Simulation summary

formula & space group & system & lab value & method & remark & result \\
\hline
Cd3Sc2SiO8 & Cm, no. 8 & - & - & DFT (LDA) & doubtful & hole mass (harmonic mean over directions) 2.991 m_e \\
Hf2Zr3O10 & R-3m & - & - & SevenNet-0+D3(BJ) (machine-learned potential) & - & volume 11.0 Å³ per atom \\
B4N3P & R-3m, no. 166 & - & - & GFN1-xTB (tight binding) & - & mean electron mass 1.03 electron masses \\
vanadium tin selenide VSn2Se6 & P-3m1, no. 164 & +1.12% [11-20]/[0001] shear strain & - & PBE+D3(BJ) & - & net moment 0.13 μB per atom \\
PbSn3O4 & Cm & at 2 GPa & - & DFT-PBE & - & calculated smallest direct gap 1.373 eV \\
bcc Sn & - & at 0.5 gigapascals & Sn (I41/amd) at ambient pressure: volume = 27.06 Å³/atom (298 K, diffraction) & GFN1-xTB (tight binding) & - & volume 19.5 Å³ per atom \\
ordered NaBr0.75Cl0.25 & Pm-3m, no. 221 & ε_biax = -1% in the (001) plane & - & SCAN & - & mean electron mass 0.34 electron masses \\
palladium nickel silicide PdNiSi2 & Pmc21, no. 26 & - & - & SCAN & - & density of states within about 0.2 eV of the Fermi level 0.244 states/eV per atom \\
zinc-blende ZnS & - & ε_biax = +2.4% in the (001) plane & - & Stillinger-Weber (force field) & - & energy relative to the unstrained cell 5.820 meV/atom; mean in-plane stress, positive in tension 2.023 GPa \\
Cu6SeS5 & P3m1, no. 156 & - & - & DFT-PBEsol & - & density of states within about 0.4 eV of the Fermi level 0.307 states/eV per atom \\
Zn2SSe & P3m1 & +0.75% uniaxial strain along [11-20] & - & HSE06@PBE & - & calculated band gap 2.36 eV \\
Al4TeSeS2 & - & 2D sheet & - & SevenNet-l3i5 (machine-learned potential) & - & lowest optical phonon at the zone centre (negative if imaginary) 45.29 cm⁻¹ \\
BiSbSeTe2 & - & 2D sheet, in-plane uniaxial ε = +1.5%, ⊥ shortest lattice translation & - & DFT-r2SCAN & - & energy relative to the unstrained cell 1.391 meV/atom; uniaxial stress, positive in tension 0.967 N/m \\
SiTeO4 & Cmmm, no. 65 & - & - & DFT-PBEsol & - & calculated band gap 0.18 eV \\
magnesium zinc oxide MgZn2O3 & C2221, no. 20 & - & - & SevenNet-0 (machine-learned potential) & - & volume 12.4 Å³ per atom \\
Fe2CoNi5 intermetallic & Pmmm, no. 47 & - & - & WC & doubtful: it includes the strain energy of another functional's geometry & energy of formation -0.09 eV per atom \\
ordered Sn0.25Si0.75O2 & C2, no. 5 & ε_biax = -2% in the (001) plane & - & DFT-PBE & - & volume 15.8 Å³ per atom \\
Hf3ZrN4 & Imm2 & -1% uniaxial strain along [010] & - & DFT-PBE & - & density of states within about 0.2 eV of the Fermi level 0.241 states/eV per atom; energy relative to the unstrained cell 1.854 meV/atom; uniaxial stress, positive in tension -5.043 GPa \\
vanadium niobium carbide VNbC2 & P-6m2, no. 187 & ε_biax = -2% in the (0001) plane & - & PET-OMat-S (machine-learned potential) & without LO-TO splitting & top optical phonon 674 cm⁻¹ \\
InGaPSb & P3m1 & +2.4% biaxial strain in the (0001) plane, other dimensions held & - & DFT-PBE & without LO-TO splitting & top optical phonon 300 cm⁻¹ \\
ScNbCo2Sn2 intermetallic & R3m, no. 160 & - & - & PET-OMat-S (machine-learned potential) & - & shear modulus (Hill average) 39.98 GPa; Young's modulus (Hill average) 107.3 GPa; elastic constant C11 164.4 GPa; elastic constant C12 86.72 GPa; elastic constant C13 93.82 GPa; elastic constant C33 144.8 GPa \\
Sr2HfSiO6 & Fm-3m, no. 225 & - & - & DFT-PBEsol & - & static permittivity 22.9 \\
CoNi3GeSi3 & Pm, no. 6 & at 6 gigapascals & - & DFT-PBEsol & - & calculated band gap 0.00 eV \\
tantalum vanadium niobium oxide Ta2VNbO10 & Amm2, no. 38 & at 10 gigapascals & - & DFT-PBE & doubtful & mean electron mass 1.65 electron masses \\